Simulation summary

Zn₂HfSnO₆ (No. 8) by HSE06@PBE => calculated energy band gap 3.43 eV
In₂AlGaAs₃Sb (No. 6) by DFT-PBE => calculated energy band gap 0.00 eV
AgBP₂S₆ (No. 5), two-dimensional structure, 2 layers by rVV10 => calculated energy band gap 1.16 eV
GaS (R-3m), sheet, 1 layer by r2SCAN+D4 => calculated energy band gap 3.02 eV; vs observed: GaS (3-layer polytype, R-3m): band gap = 2.55 eV (film, room-temperature photoluminescence)